Simulation summary

AgCu2AsS4 [No. 121] / DFT-PBEsol / volume: 18.9 Å^3/atom
strontium carbonate [No. 155] / PET-OMat-S (machine-learned potential) / volume: 14.9 Å^3/atom [experimental value: SrCO3 (Pnma): volume = 12.76 Å³/atom (diffraction)]
Ga4PAs3 [No. 156] / GFN1-xTB (tight binding) / volume: 23.6 Å^3/atom
ScHf2N [Cmmm] / DFT (r2SCAN) / volume: 17.7 Å^3/atom
Ti2TaN3 [No. 71] / hybrid DFT (HSE06) / volume: 9.7 Å^3/atom
CdGaAsSe [No. 160] / PET-OMat-S (machine-learned potential) / volume: 26.6 Å^3/atom
InAl2B2As5 [No. 160] / hybrid DFT (HSE06) / volume: 20.1 Å^3/atom
Sr3Ga3Ge2SbO14 [P321] / DFT-PBEsol / volume: 13.5 Å^3/atom